Computed values

## spinel mercury thiochromite
revPBE results
a: 10.419 Å
observed: a = 10.206 Å (spinel)

## B₆Ba₂H₄O₁₃ (No. 4)
r²SCANh results
atomic volume: 10 Å^3/atom
observed: volume 9.86 Å³/atom (296 K, diffraction)

## demicheleite-(Cl) (bismuth thiochloride) (No. 62), on the r2SCAN+rVV10 structure
G0W0@PBE results
theoretical energy gap: 2.6 eV
observed: band gap 1.89 eV (experimental value quoted from Springer Materials)

## Ge₂MnNa₂Se₆ (No. 140)
optB86b-vdW results
a: 7.739 Å
c: 18.925 Å
observed: a = 7.772, c = 19.077 Å (153 K, diffraction)

## cubic strontium metagermanate
r2SCAN results
heat of formation: -2.4 eV atom⁻¹

## AgK₂S₄V (No. 70), on the r2SCAN+rVV10 structure
B3LYP results
theoretical min. direct gap: 2.77 eV

## chalcopyrite copper aluminium ditelluride
HSEsol results
theoretical min. direct gap: 2.24 eV
observed: band gap 2.06 eV

## CdI2-type stannic selenide
r²SCAN+rVV10 results
a: 3.825 Å
c: 6.232 Å
observed: a = 3.811, c = 6.137 Å (powder X-ray diffraction)

## herzenbergite (stannous sulfide)
r²SCAN, corrected for spin-orbit coupling results
theoretical min. direct gap: 1.47 eV
observed: smallest direct gap 1.3 eV (alpha-SnS, orthorhombic Pnma, single crystal, 300 K, spectroscopic ellipsometry)

## rocksalt lithium bromide
MACE-MPA-0 (a learned potential that was trained on PBE), at its own relaxed structure and not DFT's results
heat of formation: -1.5 eV atom⁻¹
observed: formation enthalpy -83.7 kcal/mol (single crystal, 298 K)

## farringtonite magnesium orthophosphate, on the r2SCAN structure
diffusion Monte Carlo results
cohesive energy: 5.49 eV atom⁻¹

## Na3Sn2ClF6 (R-3c)
LAK results
atomic volume: 17 Å^3/atom

## hexagonal lutetium manganite (No. 185)
r²SCAN0 results
bulk modulus B0: 188 GPa

## Tb₃Fe₅O₁₂ (TbIG) (No. 230)
r²SCAN+D4 results
bulk modulus B0: 173 GPa

## rock-salt PbTe (Fm-3m)
r²SCAN+D4 results
theoretical min. direct gap: 1.06 eV
observed: smallest direct gap 0.32 eV (rocksalt, 300 K)

## Br₉Rb₃Sb₂ (No. 164), on the r2SCAN+rVV10 structure
DD-r²SCANH with spin-orbit coupling results
theoretical energy gap: 2.9 eV
observed: optical gap 2.48 eV (at an unstated temperature)

## Mn₂Sc Laves phase
r²SCAN+D3 results
heat of formation: -0.1 eV atom⁻¹

## bismuthinite (Bi2S3) (Pnma)
revPBE+D3 results
static dielectric constant ε0: 66
observed: static permittivity 100 (single crystal)

## tetragonal CsAuCl3 perovskite (I4/mmm)
AM05 results
atomic volume: 31 Å^3/atom
observed: volume 30.49 Å³/atom (diffraction)

## CdEuGeS₄ (No. 40)
rev-vdW-DF2 results
a: 10.126 Å
length of lattice vector b: 10.033 Å
c: 6.467 Å

## Li₂SO₄·H₂O (No. 4), on the r2SCAN structure
r²SCANh results
theoretical min. direct gap: 7.41 eV

## Zn3In2S6 (P3m1)
r2SCAN results
c: 18.242 Å
observed: a = 3.87, c = 18.9 Å (X-ray diffraction)

## columbite-(Mn) (manganese(II) niobate)
r²SCANh results
heat of formation: -2.8 eV atom⁻¹

## antifluorite sodium monosulfide (No. 225)
HSEsol results
a: 6.477 Å
observed: a = 6.53 Å (fluorite, X-ray diffraction)